PBEsol predicts that TiTaGe2 [Pmm2] (+1.2% biaxial strain in the (001) plane) has a lattice constant a of 2.994 Å, a lattice constant b of 4.261 Å, a lattice constant c of 5.085 Å, a density of 9.575 g/cm³, a mean distance to the nearest neighbour of 2.723 Å and a shortest distance from Ta to its first shell of neighbours of 2.741 Å.

PBE predicts that In4ISe2S [Cm] has a lattice constant a of 11.96 Å, a lattice constant b of 7.054 Å, a lattice constant c of 8.514 Å, a density of 4.934 g/cm³, a mean distance to the nearest neighbour of 2.784 Å and a β of the conventional cell of 133.3 °.

PBE gives Fe2Ni3 [P-3m1] a lattice constant a of 2.509 Å, a lattice constant c of 20.64 Å, a density of 8.493 g/cm³, a mean distance to the nearest neighbour of 2.500 Å, a shortest distance from Ni to its first shell of neighbours of 2.493 Å and a longest distance from Ni to its first shell of neighbours of 2.531 Å.

PBEsol predicts that Hg3ZnSe2TeS [Pm] (+1% biaxial strain in the (001) plane) has a lattice constant a of 7.474 Å, a lattice constant b of 4.318 Å, a lattice constant c of 7.393 Å, a density of 7.296 g/cm³, a mean distance to the nearest neighbour of 2.556 Å and a shortest distance from Te to its first shell of neighbours of 2.745 Å.

r2SCAN gives Hf4CoIr3Sb4 [P-43m] (+1.5% uniaxial strain along [111]) a lattice constant a of 6.246 Å, a density of 12.52 g/cm³, a mean distance to the nearest neighbour of 2.664 Å, a shortest distance from Ir to its first shell of neighbours of 2.704 Å, a longest distance from Ir to its first shell of neighbours of 2.748 Å and a mean transverse strain of -0.420 %.

PBE gives HfNbO4 [Pmmn] (+1% biaxial strain in the (001) plane) a lattice constant a of 3.610 Å, a lattice constant b of 3.628 Å, a lattice constant c of 10.33 Å, a density of 8.231 g/cm³, a mean distance to the nearest neighbour of 2.060 Å and a shortest distance from O to its first shell of neighbours of 2.049 Å.

PBE predicts that TiSi2O6 [C2] (-2.4% uniaxial strain along [010]) has a lattice constant a of 9.502 Å, a lattice constant b of 4.937 Å, a lattice constant c of 5.759 Å, a density of 2.460 g/cm³, a mean distance to the nearest neighbour of 1.653 Å and a shortest distance from Si to its first shell of neighbours of 1.631 Å.

PBEsol gives GaAlO3 [R32] a lattice constant a of 4.894 Å, a lattice constant c of 13.23 Å, a density of 5.254 g/cm³, a mean distance to the nearest neighbour of 1.897 Å, a shortest distance from Al to its first shell of neighbours of 1.873 Å and a longest distance from Al to its first shell of neighbours of 1.982 Å.

PBEsol predicts that CdZnMo2O8 [P2] (+0.8% biaxial strain in the (100) plane) has a lattice constant a of 4.794 Å, a lattice constant b of 5.887 Å, a lattice constant c of 4.978 Å, a density of 5.882 g/cm³, a mean distance to the nearest neighbour of 1.870 Å and a shortest distance from Zn to its first shell of neighbours of 2.007 Å.

PBE+D3(BJ) gives TaMoS4 [Pm] (+1.2% biaxial strain in the (001) plane) a lattice constant a of 5.681 Å, a lattice constant b of 3.273 Å, a lattice constant c of 6.146 Å, a density of 6.192 g/cm³, a mean distance to the nearest neighbour of 2.429 Å and a shortest distance from Mo to its first shell of neighbours of 2.423 Å.

PBEsol gives SiGe2C [P-4m2] a lattice constant a of 3.566 Å, a lattice constant c of 5.160 Å, a density of 4.691 g/cm³, a mean distance to the nearest neighbour of 2.146 Å, a shortest distance from Ge to its first shell of neighbours of 2.085 Å and a longest distance from Ge to its first shell of neighbours of 2.329 Å.

PBEsol predicts that Ga4P3As [Amm2] (+1.5% uniaxial strain along [100]) has a lattice constant a of 3.944 Å, a lattice constant b of 7.767 Å, a lattice constant c of 10.90 Å, a density of 4.441 g/cm³, a mean distance to the nearest neighbour of 2.368 Å and a shortest distance from P to its first shell of neighbours of 2.351 Å.

Experimentally, unstrained HfO2 (phase not stated) has a density of 10.108 g/cm³ (X-ray diffraction). PBEsol gives o-HfO2 [Pca2_1] (-2.4% uniaxial strain along [010]) a lattice constant a of 5.249 Å, a lattice constant b of 4.878 Å, a lattice constant c of 5.052 Å, a density of 10.81 g/cm³, a mean distance to the nearest neighbour of 2.037 Å and a shortest distance from O to its first shell of neighbours of 2.005 Å.

When unstrained SnO (tetragonal PbO (B10) type, P4/nmm) is measured, a = 3.804, c = 4.826 Å. When unstrained SnO (tetragonal, P4/nmm) is measured, the density is 6.446 g/cm³ (273 K). PBE+D3(BJ) predicts that alpha-SnO [P4/nmm] (+2.4% biaxial strain in the (001) plane) has a lattice constant a of 3.929 Å, a lattice constant c of 4.676 Å, a density of 6.197 g/cm³, a mean distance to the nearest neighbour of 2.264 Å, a shortest distance from O to its first shell of neighbours of 2.264 Å and a longest distance from O to its first shell of neighbours of 2.264 Å.

PBE predicts that Al2NP [P3m1] has a lattice constant a of 3.485 Å, a lattice constant c of 5.798 Å, a density of 2.694 g/cm³ and a mean distance to the nearest neighbour of 2.037 Å.

Experiment gives unstrained SiC (10H, P3m1) a = 3.08, c = 25.18 Å. Experiment gives unstrained SiC (phase not stated) a density of 3.17 g/cm³ (298 K, synthetic). PBEsol predicts that 10H-SiC [P3m1] (-1% uniaxial strain along [0001]) has a lattice constant a of 3.081 Å, a lattice constant c of 24.93 Å, a density of 3.249 g/cm³, a mean distance to the nearest neighbour of 1.878 Å, a shortest distance from Si to its first shell of neighbours of 1.875 Å and a longest distance from Si to its first shell of neighbours of 1.884 Å.

PBE gives CsPbClI2 [Pmmm] (at 2 GPa) a lattice constant a of 4.443 Å, a lattice constant b of 5.534 Å, a lattice constant c of 8.336 Å, a density of 5.099 g/cm³, a mean distance to the nearest neighbour of 3.192 Å and a shortest distance from Pb to its first shell of neighbours of 2.767 Å.

PBEsol gives L12 NiPt3 a lattice constant a of 3.825 Å, a density of 19.11 g/cm³ and a mean distance to the nearest neighbour of 2.704 Å.

PBEsol predicts that GeSi7 [R3m] (-2.25% biaxial strain in the (0001) plane) has a lattice constant a of 3.776 Å, a lattice constant c of 38.21 Å, a density of 2.843 g/cm³, a mean distance to the nearest neighbour of 2.331 Å, a shortest distance from Ge to its first shell of neighbours of 2.344 Å and a longest distance from Ge to its first shell of neighbours of 2.393 Å.

Experiment gives LaMnSi2 (Cmcm) a = 4.191, b = 17.68, c = 4.073 Å (powder X-ray diffraction, on the paper's own axes). PBEsol gives LaMnSi2 [Cmcm] (-1% biaxial strain in the (010) plane) a lattice constant a of 4.066 Å, a lattice constant b of 17.66 Å, a lattice constant c of 3.952 Å, a density of 5.852 g/cm³, a mean distance to the nearest neighbour of 2.525 Å and a shortest distance from Mn to its first shell of neighbours of 2.335 Å.

PBE+U gives KNa5NiO4 [Cc] a lattice constant a of 7.819 Å, a lattice constant b of 13.43 Å, a lattice constant c of 6.094 Å and a β of the conventional cell of 91.80 °.

PBE predicts that YSbTe4 [P-6m2] (at 1.5 GPa) has a lattice constant a of 4.273 Å, a lattice constant c of 12.31 Å, a density of 6.150 g/cm³, a mean distance to the nearest neighbour of 3.064 Å, a shortest distance from Te to its first shell of neighbours of 3.027 Å and a longest distance from Te to its first shell of neighbours of 3.101 Å.

PBEsol gives Ca5OS4 [I4/mmm] a lattice constant a of 3.915 Å, a lattice constant c of 27.23 Å, a density of 2.742 g/cm³ and a mean distance to the nearest neighbour of 2.619 Å.

PBEsol gives SnSi4C5 [P3m1] (+4.5% uniaxial strain along [11-20]) a lattice constant a of 3.186 Å, a lattice constant c of 13.01 Å, a density of 4.118 g/cm³, a mean distance to the nearest neighbour of 1.906 Å, a shortest distance from C to its first shell of neighbours of 1.849 Å and a longest distance from C to its first shell of neighbours of 2.067 Å.

PBEsol gives ZrTi3V2N6 [Pmm2] (-1.6% biaxial strain in the (001) plane) a lattice constant a of 2.943 Å, a lattice constant b of 4.177 Å, a lattice constant c of 9.080 Å, a density of 6.259 g/cm³, a mean distance to the nearest neighbour of 2.063 Å and a shortest distance from N to its first shell of neighbours of 2.014 Å.

r2SCAN gives a sheet of Ga4SeS3 (+0.8% uniaxial strain in its plane, at right angles to a shortest lattice vector) a lattice constant a of 3.639 Å, a lattice constant b of 6.355 Å, a mean distance to the nearest neighbour of 2.356 Å, a height between the outermost atoms of 4.690 Å, a shortest distance from S to its first shell of neighbours of 2.334 Å and a longest distance from S to its first shell of neighbours of 2.357 Å.

Experiment gives unstrained V2GaN (Cr2AlC type, P63/mmc) c = 12.93 Å. PBE predicts that MAX-phase V2GaN (+1% uniaxial strain along [0001]) has a lattice constant a of 2.913 Å, a lattice constant c of 12.90 Å, a density of 6.507 g/cm³, a mean distance to the nearest neighbour of 2.181 Å, a shortest distance from N to its first shell of neighbours of 2.002 Å and a longest distance from N to its first shell of neighbours of 2.002 Å.

PBEsol predicts that In5P3As2 [Cm] has a lattice constant a of 13.98 Å, a lattice constant b of 4.219 Å, a lattice constant c of 10.32 Å, a density of 5.121 g/cm³, a mean distance to the nearest neighbour of 2.563 Å and a β of the conventional cell of 119.6 °.

PBEsol gives ScMn2Sb2 [P-3m1] (+2.4% biaxial strain in the (0001) plane) a lattice constant a of 4.362 Å, a lattice constant c of 6.546 Å, a density of 6.131 g/cm³, a mean distance to the nearest neighbour of 2.670 Å, a shortest distance from Sc to its first shell of neighbours of 2.969 Å and a longest distance from Sc to its first shell of neighbours of 2.969 Å.

When Cs2SiF6 (K2PtCl6 type (J1_1), Fm-3m) at ambient pressure is measured, a = 8.89 Å. PBEsol predicts that Cs2SiF6 [Fm-3m] (at 10 GPa) has a lattice constant a of 8.123 Å, a density of 5.056 g/cm³, a mean distance to the nearest neighbour of 1.970 Å, a shortest distance from Cs to its first shell of neighbours of 2.890 Å, a longest distance from Cs to its first shell of neighbours of 2.890 Å and a change in volume of -22.28 %.

r2SCAN gives WMo3N4 [P-3m1] (-1.5% uniaxial strain along [0001]) a lattice constant a of 2.857 Å, a lattice constant c of 11.30 Å, a density of 10.97 g/cm³, a mean distance to the nearest neighbour of 2.155 Å, a shortest distance from N to its first shell of neighbours of 2.133 Å and a longest distance from N to its first shell of neighbours of 2.202 Å.

r2SCAN predicts that Au2BiScO4 [P-3m1] (+1.5% biaxial strain in the (0001) plane) has a lattice constant a of 3.492 Å, a density of 9.084 g/cm³, a mean distance to the nearest neighbour of 2.088 Å, a shortest distance from Sc to its first shell of neighbours of 2.203 Å, a longest distance from Sc to its first shell of neighbours of 2.203 Å and a strain normal to the (0001) plane of -1.116 %.